Calculations on K substituting for Ti in TiO2-II (Pbcn) (1 in 8) with MS-B86bl (remark: doubtful: it includes the strain energy of another functional's geometry) yield an energy of substitution of 10.5 eV.
Calculations on a Co substitutional on Pt (CoPt) in PtNi₃GeSi₃ (R3) (substitution level 1/4) with OFR2 (remark: doubtful: it includes the strain energy of another functional's geometry) yield an energy of substitution of -0.7 eV.
Calculations on the (100) surface of Cs2SnBrI3 (Immm) (5.8 Å film) with r2SCAN+D3(BJ) yield a valence band maximum below the vacuum level of 4.7 eV.
Calculations on a (001)-oriented Sr₂Au surface (Pnnm) (slab thickness = 9.0 Å) with HSE06 yield a calculated E_gap of 0.0 eV.
With r2SCAN+rVV10, we obtain for a 2D slab of HfS₂ (R3̄m) (2-layer) a valence band maximum below the vacuum level of 6.7 eV.
With r²SCAN, we obtain for HfBiTe (R3̄m) (remark: doubtful: it includes the strain energy of another functional's geometry) a ΔEf of -0.5 eV atom⁻¹.
Calculations on the (110) surface of CV2 (Pbcn) (7.1 Å film) with GGA-PBEsol yield a DOS within ~0.2 eV of EF of 0.960 states/eV per atom.
Calculations on an Y substitutional on Sr (YSr) in orthorhombic perovskite SrHfO₃ (Pnma) (substitution level 1/8) with GGA-PBEsol yield a calculated widest gap in the density of states around EF of 4.269 eV and a calculated occupied-unoccupied gap of 0.000 eV. In the lab, SrHfO3 (Pnma) shows a band gap of 6.1 eV (film, spectroscopic ellipsometry).
With r²SCAN, we obtain for HfN (P6₃/mmc) an a of 3.133 Å and a lattice constant c of 5.415 Å.
With r²SCAN, we obtain for Rh3CoAl4 (P4/mmm) a DOS within ~0.4 eV of EF of 0.246 states/eV per atom, a degree of spin polarisation around EF of 24.84 % and a maximum local spin moment of 0.666 Bohr magnetons.
With M08-HX, we obtain for a neutral Te vacancy defect (VTe) (3-fold site) in Ca₂NiTe₄O₁₀Cl₂ (P1̄) (calculated in a cell of 38 atoms) (remark: doubtful) a calculated widest gap in the density of states around EF of 4.383 eV.
With AM05, we obtain for LiLa₂FeO₆ (R3̄) (remark: not the ground state) a maximum local spin moment of 2.269 Bohr magnetons.